BaGa4 (I4/mmm): theory against experiment

Lattice constant c: calculated: GGA-PBEsol 10.56 Å; r²SCAN 10.7 Å | measured: 10.81 Å (diffraction)
Lattice constant a: calculated: r²SCAN 4.571 Å; GGA-PBEsol 4.538 Å | measured: 4.566 Å (powder X-ray diffraction); 4.56 Å (diffraction); 4.555 Å (BaAl4 type)
Volume: calculated: PET-OMAD-S (machine-learned potential) 21.79 Å³/atom; r2SCAN+SOC 22.36 Å³/atom; GGA-PBEsol 21.74 Å³/atom; DFT-LDA 21.26 Å³/atom; vdW-DF 25.47 Å³/atom; r²SCAN 22.35 Å³/atom; r2SCAN+rVV10 21.99 Å³/atom; GGA-PBE 23.09 Å³/atom; PET-MAD-S 1.6 (machine-learned potential) 22.26 Å³/atom; optB86b-vdW 22.49 Å³/atom; HSE 22.62 Å³/atom; MACE-MPA-0 (machine-learned potential) 23.19 Å³/atom; r2SCAN+D3(BJ) 22.13 Å³/atom; MS-B86bl 22.83 Å³/atom | measured: 22.48 Å³/atom (diffraction)